Ag₂InTaO₅ (P4mm, tetragonal); DFT-PBEsol (remark: doubtful); electronic density of states near the Fermi level (within about 0.2 eV): 0.063 states/eV per atom
Co (Fm-3m); RPBE; electronic density of states near the Fermi level (within about 0.2 eV): 1.189 states/eV per atom; average vF: 3.711 10⁵ m/s; near-EF spin polarization: -73.89 %; GH: 93.15 GPa; E_VRH: 239.6 GPa; elastic stiffness coefficient c11: 261.9 GPa [measured: Young's modulus 199.7 GPa (β (fcc), 298 K), C11 225 GPa (298 K); Co (P63/mmc): shear modulus 76.3 GPa]
PbCdTe2 (R-3m), +0.5% biaxial strain in the (11-20) plane; DFT-PBEsol; atomic volume: 30 Å3/atom
TaNb₃Co₈ (R3m, rhombohedral); SevenNet-l3i5 (machine-learned potential); atomic volume: 13 Å3/atom
PbAl₂TiO₆ (I4̄2m, tetragonal); DFT-PBEsol; electron effective mass: 1.42 m_e
cubic perovskite cesium cadmium fluoride, (001) in-plane biaxial strain of -2.4%; DFT-PBEsol; total energy per atom referenced to zero strain: 8.811 meV per atom; average in-plane normal stress (+ tensile, − compressive): -3.495 GPa
Co₄GeSi₃ (R3, rhombohedral); PET-OMAD-S (machine-learned potential); atomic volume: 11 Å3/atom
In₃Li₅O₄ (C2/m, monoclinic); MACE-MPA-0 (machine-learned potential) (remark: doubtful: it relaxed to a cell whose proportions differ from the given one's by over 8%); atomic volume: 14 Å3/atom
Al₂Se₂Te (R3̄m, rhombohedral); vdW-DF; calculated E_gap: 0.0 eV
AgCu₂Co (P6̄m2, hexagonal); DFT-PBEsol; electronic density of states near the Fermi level (within about 0.2 eV): 0.699 states/eV per atom; average vF: 4.305 10⁵ m/s; near-EF spin polarization: -51.88 %; largest on-site spin moment: 1.657 Bohr magnetons; orientationally averaged unscreened plasma frequency: 6.544 eV; free-carrier plasma energy in the ab plane: 6.617 eV
cubic CsPbF3 (Pm-3m), -1.5% biaxial strain in the (001) plane; DFT (LDA); calculated direct band gap: 2.362 eV
HfTiO₄ (hafnium titanate) (Pmn2₁, orthorhombic), 2 GPa; DFT-PBEsol; hole conductivity effective mass (directional harmonic mean): 2.026 m_e
NbSnSSe3, sheet, on the lattice of VSnSSe3; revPBE; work function φ: 5.1 eV
SnTiO₄ (Pmn2₁, orthorhombic); DFT-PBE; lattice parameter along the a axis: 3.104 Å; b lattice parameter: 9.502 Å; c lattice constant: 4.738 Å; crystal density: 5.480 g/cc; mean NN distance: 2.008 Å
ScGa₂AlSe₆ (R3, rhombohedral); DFT-PBE; hole conductivity effective mass (directional harmonic mean): 1.019 m_e
Sb₂AsPO₁₀ (C2, monoclinic), under uniaxial strain of -1.5% in the [001] direction; PET-OMAD-S (machine-learned potential); total energy per atom referenced to zero strain: 1.987 meV per atom; uniaxial tensile stress (negative in compression): -3.262 GPa